Compound	Symmetry	System	Functional	Remark	Result	experiment
rubidium magnesium cadmium arsenide (Rb2MgCdAs2)	P-4m2	-	MN15-L	-	computed bandgap 0.66 eV	-
intermetallic MgHf2In	Fm-3m	-	DFT-LDA	-	V/N 20.0 Å³/atom	-
HfSe	I41md	-	r2SCAN meta-GGA	-	length of lattice vector a 3.550 Å; lattice constant c 12.28 Å; ρ_calc 11.05 g/cm^3; average nearest-neighbor distance 2.710 Å; average distance from Se to its 6 nearest neighbors 2.710 Å	-
intermetallic Nb3In	Cmmm	-	PET-OMat-S (machine-learned potential)	-	V/N 19.3 Å³/atom	Nb3In (Pm-3n): volume 18.64 Å³/atom (diffraction)
scandium sulfide (Sc2S3)	Immm	-	PET-OMAD-S (machine-learned potential)	-	V/N 20.7 Å³/atom	-
vanadium tantalum phosphide (VTaP2)	P-3m1	-	DFT (PBEsol)	doubtful	Drude ħω_p (c-axis component) 3.163 eV	-
AuLiCuPSe4	I-4	+1% uniaxial strain along [001]	PET-MAD-S 1.6 (machine-learned potential)	-	V/N 22.3 Å³/atom	-
intermetallic BaPtCd	Cmcm	-	DFT (PBEsol)	-	computed bandgap 0.00 eV	-
NaHSe	P2_1/m	-	HSE06 hybrid DFT	-	length of lattice vector a 4.110 Å; b 4.704 Å; lattice constant c 6.209 Å; ρ_calc 2.895 g/cm^3; average nearest-neighbor distance 1.888 Å; conventional-cell β 100.2 deg	-
Ruddlesden-Popper Ba2SnO4	I4/mmm	-	HSE06 hybrid DFT	-	computed bandgap 4.45 eV	-
wurtzite InAs	P63mc	+1.6% uniaxial strain along [0001]	rev-vdW-DF2	without LO-TO splitting	highest phonon wavenumber at q = 0 (without LO–TO splitting) 205 cm-1	InAs (P63mc): highest zone-centre phonon 217.2 cm⁻¹ (nanostructure, 78 K, Raman scattering)
VW2N3	R32	-	HSE12	-	mean density of states in a window of roughly ±0.2 eV centred on E_F 0.387 states/eV per atom	-
CdZnI3Br	P1	-	rev-vdW-DF2	doubtful	orientationally averaged effective hole mass (harmonic average) 0.699 m_e	-
Pd5InAs	P4/mmm	-	r2SCAN meta-GGA	-	length of lattice vector a 4.013 Å; lattice constant c 7.023 Å; ρ_calc 10.60 g/cm^3; average nearest-neighbor distance 2.596 Å	a = 3.986, c = 6.981 Å (powder XRD)
intermetallic TaMo3Ni2	Fmm2	-	SevenNet-l3i5 (machine-learned potential)	-	bulk elastic modulus 213 GPa	-
MgCrF6	R-3	-	r2SCAN meta-GGA	without LO-TO splitting	highest phonon wavenumber at q = 0 (without LO–TO splitting) 655 cm-1	-